Simulation summary

| Compound | Symmetry | System | Functional | Remark | Result | expt. |
|---|---|---|---|---|---|---|
| Ni2 Pd1 Pt1 | C2/m | -3% biaxial strain in (001), no Poisson relaxation | EAM (force field) | - | E_strain 34.30 meV/atom; average in-plane stress (tensile positive) -15.43 GPa | - |
| As2 Hg1 Na4 | R-3m | - | WC | - | electron effective mass 0.17 m_0 | - |
| Cr2Tl | I4/mmm | -1.5% biaxial strain in the (001) plane | PET-MAD-S 1.6 (machine-learned potential) | without LO-TO splitting | maximum zone-center phonon frequency (no LO-TO splitting) 220 cm⁻¹ | - |
| Se2 V1 | - | 2D sheet | PBEsol | - | WF 5.0 eV | - |
| Ge1 Si3 | R3m | uniaxial strain ∥ [0001]: -1.2% | PBE | - | computed minimum vertical band gap 1.013 eV | - |
| Al1 O3 Sc1 | R3m | - | SCAN | - | atomic volume 10 Å³/atom | Al1 O3 Sc1 (Pnma): volume = 9.30 Å³/atom (diffraction) |
| K1 La1 O6 Zr2 | I-42m | - | HSE06@PBE | - | computed band-gap energy 5.6 eV | - |
| Al1 Ga1 S3 | Cm | - | MACE-MPA-0 (machine-learned potential) | - | bulk elastic modulus 71 GPa | - |
| Mo1 S2 | - | 2D sheet | HSE06@PBE | - | ionization potential 6.1 eV | - |
| Ba1 Ni1 S2 | P4/nmm | uniaxial strain ∥ [110]: +1% | PET-MAD-S 1.6 (machine-learned potential) | - | E_strain 0.930 meV/atom; axial stress under uniaxial loading (tensile positive) 1.365 GPa | - |
| S | P3121 | (0001) plane strained biaxially by +2.25% | r2SCAN+D4 | - | computed band-gap energy 2.4 eV | unstrained S (Fddd): band gap = 2.6 eV (300 K) |
| Cu5 Ir1 | R-3m | pressure: 1.5 GPa | PBE | - | atomic volume 13 Å³/atom | - |